Computed values

When Na4Cu2Ti2S7Cl (space group Pmm2) (middle pair) is calculated with PBE, the density of states within about 0.4 eV of the Fermi energy is 0.449 states/eV per atom.
When MgAgAs-type AuScSn is calculated with PBEsol, the a-axis length is 6.420 Å, the ρ is 9.052 g/cm³, the average nearest-neighbour interatomic distance is 2.780 Å and the shortest nearest-neighbor distance is 2.780 Å. In experiments on AuScSn (F-43m), a = 6.422 Å (MgAgAs type, X-ray powder diffraction).
When the (0001) surface of hexagonal close-packed iridium (11.1 Å thick) is calculated with PBE, the specific surface energy is 2.1 J/m².
When ordered V$_3$Sn$_{0.5}$Si$_{0.5}$ (space group Pm-3, No. 200) is calculated with PBE, the a-axis length is 4.835 Å, the ρ is 6.646 g/cm³, the average nearest-neighbour interatomic distance is 2.371 Å and the avg. distance from Sn to its 12 NNs is 2.739 Å.
We ran rev-vdW-DF2 on α-MoO3 (space group Pnma) and found that its computed band gap is 1.7 eV. Experiment gives it a band gap of 3.0 eV (orthorhombic layered).
When FeCo3 (space group Pm-3m) is calculated with MEAM (force field), the volume is 11 Å3/atom.
We ran PBE on $\mathrm{V_{Pb}}^{×}$ (site 1 of 3) in C$_5$GePb$_3$Si$_3$ (space group P3m1, No. 156) (vs. pure elements, 36 atoms/cell) and found that its defect formation enthalpy ΔH$_f$ is 4.1 eV.
When the (110) surface of orthorhombic tridymite (silica) (space group C222$_1$, No. 20) (13.2 Å thick) is calculated with HSE06@PBE, the computed minimum direct energy gap is 3.480 eV. As measured, bulk SiO2 (P42/mnm) has an optical gap of 8.75 eV (single crystal, 290 K, optical absorption threshold).
When TiRhCoAl (space group P4mm) is calculated with PBEsol, the formation energy from the elements is -0.7 eV per atom.
We ran PBEsol on the (10-10) surface of anti-CdI2-type dititanium oxide (space group P-3m1, No. 164) (15.3 Å thick) and found that its work function is 3.7 eV.
When $\mathrm{O_{N}}$ (site 3 of 4) in N$_6$NbTa$_5$ (space group Pmm2, No. 25) (site fraction 1/12) is calculated with r2SCAN+rVV10 (remark: doubtful: it includes the strain energy of another functional's geometry), the ΔE$_{sub}$ is -0.5 eV.
When the (11-20) surface of MgSSeSn (space group R3m, No. 160) (5.9 Å thick) is calculated with LDA, the specific surface energy is 0.5 J/m².
We ran MACE-MPA-0 (machine-learned potential) on AgMo (space group P2$_1$/m, No. 11) and found that its minimum optical phonon frequency ω$_{min}$ at the Γ point (imaginary modes negative) is 84.62 cm-1.
When the (010) surface of Ti3CrCN3 (space group Cm) (4.5 Å film) is calculated with PBEsol, the net magnetic moment μ is 0.0 μB/atom.
When the (110) surface of Ni2Au3Al3 (space group P4mm) (11.5 Å film) is calculated with r2SCAN, the work function is 4.7 eV.
When $\mathrm{Si_{Pt}}^{×}$ in NiPtSi$_2$ (space group Pmn2$_1$, No. 31) (supercell of 32 atoms) is calculated with PBE, the density of states within about 0.4 eV of the Fermi energy is 0.351 states/eV per atom.